Simulation summary

According to PBE, an ordered Ga0.5Al1.5O3(11-20) slab (R-3, no. 148) (7.3-Å-thick slab) has a calculated VBM–CBM gap of 3.08 eV. When Ga0.5Al1.5O3 (alloy, R-3c) is measured, the band gap is 7.88 eV (film, XPS energy-loss onset).
At the PBE+D3(BJ) level, a neutral Ge-on-C antisite (Ge_C) (site 5 of 5) in ordered Ge0.2Si0.8C (Cm, no. 8) (30 atoms per supercell, pure elements as reference) (remark: doubtful: it includes the strain energy of another functional's geometry) shows a defect formation energy of 3.54 eV.
According to PBEsol+D3(BJ), 2H-CdI2 has a ΔHf of -1.02 eV per atom. In experiments on CdI2 (P-3m1), the formation enthalpy is -204 kJ/mol (CdI2 type).
According to MACE-MPA-0+D3(BJ) (machine-learned potential), ordered Sn0.25Si0.25Ge0.5O2 (Imm2, no. 44) has an incompressibility of 226 GPa.
According to r2SCAN, a neutral vacant Sn site (Va_Sn) in ordered MgSn0.5Ge0.5O3 (R3, no. 146) (40-atom simulation cell) has a calculated widest band gap in the vicinity of the Fermi level of 2.599 eV and a calculated highest occupied to lowest unoccupied eigenvalue gap of 0.000 eV.
At the PBEsol level, LaAlTe3 (I-4m2) shows an atomic volume of 36.1 A^3/atom.
According to PET-MAD-S 1.6 (machine-learned potential), neutral interstitial Li (Li_i) in CuPt-ordered GaAs0.5Sb0.5 (R3m, no. 160) (52 atoms per supercell, pure elements as reference) has a defect formation energy of -0.47 eV.
At the PBEsol level, L12 ScAl3 (Pm-3m) shows a N(E) within ~0.4 eV of EF of 0.321 states/eV per atom.